Calculated properties

crystal  symmetry  method  result  experiment
MgZn3O4  Cm  Boltzmann equation in r²SCAN  share of the lattice thermal conductivity that is tunnelling between modes at 300 K by the Boltzmann equation in r2SCAN 0.63 %; ratio of the lattice thermal conductivity in r2SCAN at 300 K in the best direction to that in the worst 1.21; lattice thermal conductivity in r2SCAN at 300 K in the worst direction 26.29 W/(m K); mean width of the phonons, as a share of their frequency, in r2SCAN at 300 K 0.9 %; mean lattice thermal conductivity at 300 K by the Boltzmann equation in r2SCAN 28.29 W/(m K)  -
rhombohedral Lu6MoO12  -  Boltzmann equation in r²SCAN  share of the lattice thermal conductivity that is tunnelling between modes at 300 K by the Boltzmann equation in r2SCAN 15.16 %; ratio of the best direction's lattice thermal conductivity to the worst's at 300 K by the Boltzmann equation in r2SCAN 1.37; lattice thermal conductivity in its worst direction at 300 K by the Boltzmann equation in r2SCAN 2.82 W/(m K); mean width of the phonons, as a share of their frequency, in r2SCAN at 300 K 2.9 %; mean lattice thermal conductivity in r2SCAN at 300 K 3.16 W/(m K)  -
Ga4SiSb2Se  I-42m  Boltzmann equation in r²SCAN+rVV10  share of the lattice thermal conductivity that is tunnelling between modes at 300 K by the Boltzmann equation in r2SCAN 0.96 %; ratio of the best direction's lattice thermal conductivity to the worst's at 300 K by the Boltzmann equation in r2SCAN 1.17; lattice thermal conductivity in its worst direction at 300 K by the Boltzmann equation in r2SCAN 8.88 W/(m K); mean width of the phonons, as a share of their frequency, at 300 K by the Boltzmann equation in r2SCAN 0.83 %; mean lattice thermal conductivity at 300 K by the Boltzmann equation in r2SCAN 9.87 W/(m K)  -
bismuth tantalate  Pnna, No. 52  Boltzmann equation in r²SCAN  share of the lattice thermal conductivity that is tunnelling between modes at 300 K by the Boltzmann equation in r2SCAN 16.64 %; ratio of the best direction's lattice thermal conductivity to the worst's at 300 K by the Boltzmann equation in r2SCAN 1.35; lattice thermal conductivity in its worst direction at 300 K by the Boltzmann equation in r2SCAN 3.15 W/(m K); mean width of the phonons, as a share of their frequency, at 300 K by the Boltzmann equation in r2SCAN 2.79 %; mean lattice thermal conductivity at 300 K by the Boltzmann equation in r2SCAN 3.52 W/(m K)  -
RhSbSe  P213  Boltzmann equation in r²SCAN  share of the lattice thermal conductivity that is tunnelling between modes at 300 K by the Boltzmann equation in r2SCAN 0.79 %; ratio of the best direction's lattice thermal conductivity to the worst's at 300 K by the Boltzmann equation in r2SCAN 1.00; lattice thermal conductivity in its worst direction at 300 K by the Boltzmann equation in r2SCAN 16.13 W/(m K); mean width of the phonons, as a share of their frequency, at 300 K by the Boltzmann equation in r2SCAN 0.25 %; mean lattice thermal conductivity at 300 K by the Boltzmann equation in r2SCAN 16.13 W/(m K)  -
lithium thiogallate  Pna21, No. 33  Boltzmann equation in r²SCAN+rVV10  share of the lattice thermal conductivity that is tunnelling between modes at 300 K by the Boltzmann equation in r2SCAN 1.20 %; ratio of the best direction's lattice thermal conductivity to the worst's at 300 K by the Boltzmann equation in r2SCAN 1.24; lattice thermal conductivity in its worst direction at 300 K by the Boltzmann equation in r2SCAN 10.55 W/(m K); mean width of the phonons, as a share of their frequency, at 300 K by the Boltzmann equation in r2SCAN 0.84 %; mean lattice thermal conductivity at 300 K by the Boltzmann equation in r2SCAN 11.69 W/(m K)  thermal conductivity = 10.06 W/(m K) (along c, 296.6 K, laser flash)
CdAsP  I212121  Boltzmann equation in r²SCAN+rVV10  share of the lattice thermal conductivity that is tunnelling between modes at 300 K by the Boltzmann equation in r2SCAN 2.00 %; ratio of the best direction's lattice thermal conductivity to the worst's at 300 K by the Boltzmann equation in r2SCAN 1.77; lattice thermal conductivity in its worst direction at 300 K by the Boltzmann equation in r2SCAN 3.47 W/(m K); mean width of the phonons, as a share of their frequency, at 300 K by the Boltzmann equation in r2SCAN 1.50 %; mean lattice thermal conductivity in r2SCAN with dispersion forces at 300 K 4.6 W/(m K)  -
Rb2Sn2O3  Pnma  Boltzmann equation in r²SCAN+rVV10  share of the lattice thermal conductivity that is tunnelling between modes at 300 K by the Boltzmann equation in r2SCAN 16.51 %; ratio of the best direction's lattice thermal conductivity to the worst's at 300 K by the Boltzmann equation in r2SCAN 4.76; lattice thermal conductivity in its worst direction at 300 K by the Boltzmann equation in r2SCAN 0.41 W/(m K); mean width of the phonons, as a share of their frequency, at 300 K by the Boltzmann equation in r2SCAN 4.69 %; mean lattice thermal conductivity in r2SCAN with dispersion forces at 300 K 1.14 W/(m K)  -
ordered Sn0.25Ge0.5Si0.25  I-42d, No. 122  Boltzmann equation in r²SCAN  share of the lattice thermal conductivity that is tunnelling between modes at 300 K by the Boltzmann equation in r2SCAN 0.58 %; ratio of the best direction's lattice thermal conductivity to the worst's at 300 K by the Boltzmann equation in r2SCAN 1.17; lattice thermal conductivity in its worst direction at 300 K by the Boltzmann equation in r2SCAN 26.14 W/(m K); mean width of the phonons, as a share of their frequency, at 300 K by the Boltzmann equation in r2SCAN 0.26 %; mean lattice thermal conductivity at 300 K by the Boltzmann equation in r2SCAN 29.04 W/(m K)  -
O8Ta2Zn3  C2/c, No. 15  Boltzmann equation in r²SCAN  share of the lattice thermal conductivity that is tunnelling between modes at 300 K by the Boltzmann equation in r2SCAN 6.97 %; ratio of the best direction's lattice thermal conductivity to the worst's at 300 K by the Boltzmann equation in r2SCAN 1.29; lattice thermal conductivity in its worst direction at 300 K by the Boltzmann equation in r2SCAN 4.99 W/(m K); mean width of the phonons, as a share of their frequency, in r2SCAN at 300 K 2.1 %; mean lattice thermal conductivity at 300 K by the Boltzmann equation in r2SCAN 5.61 W/(m K)  -
Bi2S2Se  R-3m, No. 166  Boltzmann equation in r²SCAN+rVV10  share of the lattice thermal conductivity that is tunnelling between modes at 300 K by the Boltzmann equation in r2SCAN 6.00 %; ratio of the best direction's lattice thermal conductivity to the worst's at 300 K by the Boltzmann equation in r2SCAN 3.38; lattice thermal conductivity in its worst direction at 300 K by the Boltzmann equation in r2SCAN 0.92 W/(m K); mean width of the phonons, as a share of their frequency, at 300 K by the Boltzmann equation in r2SCAN 3.50 %; mean lattice thermal conductivity at 300 K by the Boltzmann equation in r2SCAN 2.38 W/(m K)  Bi2S2Se (Pnma): thermal conductivity = 0.87 W/(m K) (polycrystal, 99% dense, 295 K, less the electrons' part, laser flash)
CrS4SnTl  Pm, No. 6  Boltzmann equation in r²SCAN+rVV10  share of the lattice thermal conductivity that is tunnelling between modes at 300 K by the Boltzmann equation in r2SCAN 3.95 %; mean width of the phonons, as a share of their frequency, at 300 K by the Boltzmann equation in r2SCAN 1.95 %  -
ordered Cd0.8Zn0.2Te  R3m, No. 160  Boltzmann equation in r²SCAN  share of the lattice thermal conductivity that is tunnelling between modes at 300 K by the Boltzmann equation in r2SCAN 2.72 %; ratio of the best direction's lattice thermal conductivity to the worst's at 300 K by the Boltzmann equation in r2SCAN 1.04; lattice thermal conductivity in its worst direction at 300 K by the Boltzmann equation in r2SCAN 3.82 W/(m K); mean width of the phonons, as a share of their frequency, at 300 K by the Boltzmann equation in r2SCAN 2.34 %; mean lattice thermal conductivity in r2SCAN at 300 K 3.91 W/(m K)  -
YSc3S6  R-3  Boltzmann equation in r²SCAN+rVV10  share of the lattice thermal conductivity that is tunnelling between modes at 300 K by the Boltzmann equation in r2SCAN 13.30 %; ratio of the best direction's lattice thermal conductivity to the worst's at 300 K by the Boltzmann equation in r2SCAN 1.13; lattice thermal conductivity in its worst direction at 300 K by the Boltzmann equation in r2SCAN 3.08 W/(m K); mean width of the phonons, as a share of their frequency, at 300 K by the Boltzmann equation in r2SCAN 2.16 %; mean lattice thermal conductivity in r2SCAN with dispersion forces at 300 K 3.21 W/(m K)  -
indium monosulfide  P63/mmc, No. 194  Boltzmann equation in r²SCAN+rVV10  share of the lattice thermal conductivity that is tunnelling between modes at 300 K by the Boltzmann equation in r2SCAN 0.35 %; ratio of the best direction's lattice thermal conductivity to the worst's at 300 K by the Boltzmann equation in r2SCAN 7.11; lattice thermal conductivity in its worst direction at 300 K by the Boltzmann equation in r2SCAN 2.20 W/(m K); mean width of the phonons, as a share of their frequency, at 300 K by the Boltzmann equation in r2SCAN 0.68 %; mean lattice thermal conductivity at 300 K by the Boltzmann equation in r2SCAN 11.16 W/(m K)  -
CuBSeS  Cc  Boltzmann equation in r²SCAN  share of the lattice thermal conductivity that is tunnelling between modes at 300 K by the Boltzmann equation in r2SCAN 1.60 %; ratio of the lattice thermal conductivity in r2SCAN at 300 K in the best direction to that in the worst 1.28; lattice thermal conductivity in r2SCAN at 300 K in the worst direction 7.03 W/(m K); mean width of the phonons, as a share of their frequency, in r2SCAN at 300 K 1.7 %; mean lattice thermal conductivity at 300 K by the Boltzmann equation in r2SCAN 7.97 W/(m K)  -